1. Cd<sub>5</sub>Hg<sub>3</sub>Se<sub>6</sub>Te<sub>2</sub> (P1), neutral missing selenium atom (v<sub>Se</sub>) (site 3 of 6), supercell size: 32 atoms, reference: pure elements: DFT (PBEsol) defect formation energy 2.62 eV
2. Pd<sub>2</sub>Ni<sub>6</sub>N (palladium nickel nitride), (111) thin film, roughly 8 angstroms thick, using the ordered phase's crystallographic axes, outermost nickel atoms replaced by cobalt: DFT-LDA workfunction 5.36 eV
3. Pt-Pd-Bi compound PtPd<sub>3</sub>Bi<sub>8</sub> (R-3), (0001) slab, slab thickness = 3.9 Å: HSE06 hybrid DFT (remark: doubtful) density of electronic states g(E) within roughly 0.2 eV on either side of the Fermi level 0.200 states/eV per atom
4. (100)-oriented Ga<sub>2</sub>Al<sub>3</sub>As<sub>3</sub>Sb<sub>2</sub> surface (I-4m2), slab thickness = 4.2 Å: HSE06 hybrid DFT ionization potential (IP) 5.36 eV
5. CuHg2BS4 (I-4), (100) surface, 10.9 Å film: r2SCAN meta-GGA γ<sub>surf</sub> 0.61 J/m^2
6. LiAlP<sub>2</sub>S<sub>6</sub> (C2/c), two-dimensional structure, thickness 1 layer: DFT-LDA ionization potential (IP) 6.68 eV
7. V-Mo compound V<sub>3</sub>Mo (Immm), (100) slab, slab thickness = 9.0 Å: WC workfunction 4.00 eV
8. BiSF (Pnma): r²SCAN+D3(BJ) electron band mass 0.49 m_e
9. Mn3B4 (Immm): DFT (PBEsol) density of electronic states g(E) within roughly 0.2 eV on either side of the Fermi level 0.627 states/eV per atom, DOS spin polarization near E<sub>F</sub> 18.02 %, maximum site-projected spin moment 1.572 μ_B; vs experiment: ordered moment = 2.92 μB (powder, for Mn, Mn at 2(c) site, neutron diffraction)
10. HfZrTaSe<sub>6</sub> (hafnium zirconium tantalum selenide) (Cm): rVV10 ΔE<sub>f</sub> -1.08 eV atom⁻¹
11. B20 nickel monosilicide, copper atom occupying a silicon lattice site (Cu<sub>Si</sub>), 1 of 16 replaced: r2SCAN meta-GGA density of electronic states g(E) within roughly 0.4 eV on either side of the Fermi level 0.285 states/eV per atom
12. Sn<sub>2</sub>NiF<sub>6</sub> (tin nickel fluoride) (P-3): HISS calculated E<sub>g</sub> 5.33 eV
13. Li<sub>2</sub>RaGeTe<sub>3</sub>Se (Cm): PET-MAD-S 1.6 (machine-learned potential) transverse sound velocity v<sub>t</sub> of the polycrystalline aggregate 1.562 km/s, θ<sub>D</sub> from elastic constants 162.9 K
14. TaW5 (C2/m), (100) surface, 9.5 Å film: PET-MAD-S 1.6 (machine-learned potential) γ<sub>surf</sub> 4.16 J/m^2
15. Pd-Ga-Al compound PdGa<sub>4</sub>Al (I4/mcm), nickel atom occupying a palladium lattice site (Ni<sub>Pd</sub>), 1 of 4 replaced: DFT (PBEsol) (remark: doubtful) density of electronic states g(E) within roughly 0.4 eV on either side of the Fermi level 0.264 states/eV per atom
16. Au-Hf compound AuHf (P4/nmm), (001) slab, slab thickness = 18.8 Å: r2SCAN meta-GGA average distance from each atom to its closest neighbor 2.817 Å, extent of the slab's atomic coordinates along the surface normal 16.87 Å, shortest interatomic distance d<sub>min</sub> 2.747 Å
17. NiZnAs (nickel zinc arsenide) (P4/nmm): r2SCAN meta-GGA cell parameter a 3.943 Å, lattice parameter c 5.527 Å, theoretical density 7.690 g cm⁻³, average distance from each atom to its closest neighbor 2.451 Å, shortest interatomic distance d<sub>min</sub> 2.438 Å
18. Ni-Pd-Pt compound Ni<sub>7</sub>PdPt<sub>8</sub> (C2/m), distant pair: DFT (PBEsol) density of electronic states g(E) within roughly 0.4 eV on either side of the Fermi level 1.509 states/eV per atom, DOS spin polarization near E<sub>F</sub> -32.15 %, net μ<sub>spin</sub> per cell 14.78 μ_B, maximum site-projected spin moment 0.742 μ_B, pair interaction energy (negative = attractive) 0.023 eV
19. (001)-oriented PtSeTe surface (P2<sub>1</sub>/m), slab thickness = 13.6 Å: rev-vdW-DF2 calculated E<sub>g</sub> 0.00 eV
20. tetrataenite (NiFe): r²SCAN+rVV10 density of electronic states g(E) within roughly 0.2 eV on either side of the Fermi level 0.565 states/eV per atom, mean carrier speed at the Fermi energy 5.534 10⁵ m/s, DOS spin polarization near E<sub>F</sub> -54.46 %, maximum site-projected spin moment 2.874 μ_B; vs experiment: Fe0.5Ni0.5 (alloy, Fm-3m): ordered moment = 2.54 μB (single crystal, for Fe, 300 K, disordered, neutron scattering)
21. Ag4BiSb (F-43m), Sn substituting for Bi, 1 in 4: optB88-vdW (remark: doubtful) density of electronic states g(E) within roughly 0.4 eV on either side of the Fermi level 0.382 states/eV per atom
22. CrWB<sub>2</sub> (chromium tungsten boride) (I4<sub>1</sub>md): DFT (PBEsol) volume 9.3 Å³ per atom
23. MgO (magnesium monoxide) (P6<sub>3</sub>mc): r2SCAN meta-GGA volume 11.9 Å³ per atom; vs experiment: MgO (Fm-3m): volume = 9.34 Å³/atom (296 K, diffraction)
24. Au-In-Sn compound Au<sub>2</sub>InSn (R3m): r2SCAN meta-GGA (remark: doubtful: it includes the strain energy of another functional's geometry) ΔE<sub>f</sub> -0.13 eV atom⁻¹